Measurements on Ge2 Lu2 O7 (P41212) find a volume of 12.57 Å³/atom (diffraction). At the r²SCAN level, Ge2 Lu2 O7 (C2/m, monoclinic) shows a volume of 13.6 Å³/atom.
At the PBEsol level, a neutral Au vacancy (site 2 of 4) in Au7 Cu1 Sn8 (P3̄m1, trigonal) (48-atom cell) shows a density of states within about 0.4 eV of the Fermi level of 0.359 states/eV per atom.